Calculated properties

Ba2LuSbO6 (space group Fm-3m, no. 225) by hybrid DFT (HSE06) -> theoretical widest gap in the density of states around EF 5.406 eV, theoretical energy separation between the highest filled and lowest empty states 5.406 eV
sodium iron oxide (Na4FeO3) (space group Cc, no. 9), neutral iron self-interstitial (Fe_i), 48-atom cell by TM (remark: doubtful: the run may have ended in a false, metastable or unconverged electronic or spin state) -> theoretical widest gap in the density of states around EF 0.316 eV, theoretical energy separation between the highest filled and lowest empty states 0.316 eV
M-yttrium orthoniobate, tellurium-for-niobium substitution (Te_Nb), 1 in 8 by hybrid DFT (HSE06) -> theoretical widest gap in the density of states around EF 2.230 eV, theoretical energy separation between the highest filled and lowest empty states 1.509 eV, net spin magnetization integrated over the cell 1 μ_B, largest on-site spin moment 0.201 μ_B [lab value: undoped YNbO4 (monoclinic fergusonite, C2/c): band gap = 4.55 eV (powder, UV-vis diffuse reflectance)]
aluminium sulphide (space group R-3, no. 148) by r2SCAN+D3(BJ)-ATM -> theoretical widest gap in the density of states around EF 2.718 eV, theoretical energy separation between the highest filled and lowest empty states 2.718 eV [lab value: Al2S3 (P61): band gap = 4.1 eV]
potassium germanium trichloride (space group P2_1/m, no. 11), gallium-for-germanium substitution (Ga_Ge), 1 in 6 by B3LYP -> theoretical widest gap in the density of states around EF 2.117 eV, theoretical energy separation between the highest filled and lowest empty states 2.117 eV, net spin magnetization integrated over the cell 1 μ_B, largest on-site spin moment 0.275 μ_B
Mg3Cd3S4Te2 (space group Cm, no. 8) by HISS+SOC -> theoretical widest gap in the density of states around EF 1.901 eV, theoretical energy separation between the highest filled and lowest empty states 1.901 eV
Cd3Zn5S5Se3 (space group Cm, no. 8), phosphorus-for-selenium substitution (P_Se) (next to 2 Cd and 2 Zn), 1 in 6 by hybrid DFT (HSE06) -> theoretical widest gap in the density of states around EF 1.721 eV, theoretical energy separation between the highest filled and lowest empty states 0.000 eV
tungsten molybdenum vanadium selenide (WMoVSe6), atomically thin sheet by DFT (PBEsol) (remark: doubtful) -> theoretical widest gap in the density of states around EF 0.580 eV
PdO2F2 (space group P-1, no. 2), neutral fluorine vacancy (V_F) (site 2 of 2), 30-atom cell by DFT (r2SCAN) -> theoretical widest gap in the density of states around EF 0.548 eV, theoretical energy separation between the highest filled and lowest empty states 0.548 eV
hafnium vanadium molybdenum oxide (HfV2MoO10) (space group Pmn2_1, no. 31), niobium-for-vanadium substitution (Nb_V) (site 2 of 2), 1 in 4 by PBEsol+U -> theoretical widest gap in the density of states around EF 2.075 eV, theoretical energy separation between the highest filled and lowest empty states 2.075 eV
tin germanide (SnGe11) (space group C2, no. 5) by hybrid DFT (HSE06) -> theoretical widest gap in the density of states around EF 0.635 eV, theoretical energy separation between the highest filled and lowest empty states 0.635 eV
stannite-type CZGS by HSE12s -> theoretical widest gap in the density of states around EF 1.899 eV, theoretical energy separation between the highest filled and lowest empty states 1.899 eV [lab value: band gap = 2.25 eV (stannite, 300 K, direct)]
AgCd2AlO4 (space group I-42m), Bi substituting for Cd, 1 in 8 by hybrid DFT (HSE06) -> theoretical widest gap in the density of states around EF 1.918 eV, theoretical energy separation between the highest filled and lowest empty states 0.000 eV
rubidium scandium telluride (RbSc5Te8) (space group C2/m, no. 12) by vdW-DF -> theoretical widest gap in the density of states around EF 0.471 eV, theoretical energy separation between the highest filled and lowest empty states 0.471 eV
scheelite zirconium orthogermanate, platinum-for-zirconium substitution (Pt_Zr), 1 in 4 by DFT (r2SCAN) -> theoretical widest gap in the density of states around EF 2.226 eV, theoretical energy separation between the highest filled and lowest empty states 2.226 eV
ZrSn3S7Se (space group P1, no. 1) by r2SCAN0 -> theoretical widest gap in the density of states around EF 1.517 eV, theoretical energy separation between the highest filled and lowest empty states 1.517 eV
yttrium scandium indium nitride (Y2Sc4InN7) (space group R-3m, no. 166) by DFT-LDA -> theoretical widest gap in the density of states around EF 0.220 eV, theoretical energy separation between the highest filled and lowest empty states 0.220 eV
nickel(II) orthosilicate (space group Fd-3m, no. 227) by DD-RSH-CAM -> theoretical widest gap in the density of states around EF 6.189 eV, theoretical energy separation between the highest filled and lowest empty states 6.189 eV, largest on-site spin moment 1.840 μ_B [lab value: Ni2SiO4 (Pnma): ordered moment = 2.03 μB (for Ni, 2 K, neutron powder diffraction)]
cubic BZO by DFT-LDA -> theoretical widest gap in the density of states around EF 3.039 eV, theoretical energy separation between the highest filled and lowest empty states 3.039 eV [lab value: band gap = 4.74 eV (cubic perovskite, UV-visible transmittance)]
CsTlBr4 (space group P212121), Se substituting for Br (site 1 of 4), 3.12% Se by hybrid DFT (HSE06) -> theoretical widest gap in the density of states around EF 1.985 eV, theoretical energy separation between the highest filled and lowest empty states 1.985 eV, net spin magnetization integrated over the cell 1 μ_B, largest on-site spin moment 0.606 μ_B
indium titanium fluoride (In2TiF6) (space group C2/m, no. 12), oxygen-for-fluorine substitution (O_F) (site 1 of 2), 1 in 18 by hybrid DFT (HSE06) -> theoretical widest gap in the density of states around EF 0.977 eV, theoretical energy separation between the highest filled and lowest empty states 0.913 eV, net spin magnetization integrated over the cell 1 μ_B, largest on-site spin moment 0.138 μ_B
Ba2BiTaO6 (space group R-3) by TM -> theoretical widest gap in the density of states around EF 2.553 eV, theoretical energy separation between the highest filled and lowest empty states 2.553 eV [lab value: Ba2BiTaO6 (R-3): band gap = 3.2 eV (film, 40 nm, optical absorption)]
MgTiIrAl intermetallic (space group F-43m, no. 216), thallium-for-aluminum substitution (Tl_Al), 6.25% Tl by hybrid DFT (HSE06) -> theoretical widest gap in the density of states around EF 1.590 eV, theoretical energy separation between the highest filled and lowest empty states 1.590 eV
Cd2GeAs4 (space group Pnma, no. 62), lead-for-arsenic substitution (Pb_As) (3-fold site), 1 in 16 by hybrid DFT (HSE06) (remark: doubtful: the k-points may have missed a band edge, or a crossing of bands) -> theoretical widest gap in the density of states around EF 0.689 eV, theoretical energy separation between the highest filled and lowest empty states 0.000 eV